How well do first-principles methods describe Yb3Si5 (P-62m)?

Formation energy
- calculated, r2SCAN: -0.593 eV/atom
- calculated, r2SCAN+rVV10: -0.628 eV/atom
- expt.: -330 kJ/mol, or -0.428 eV/atom (formation enthalpy, 298 K, Knudsen effusion mass spectrometry and weight loss)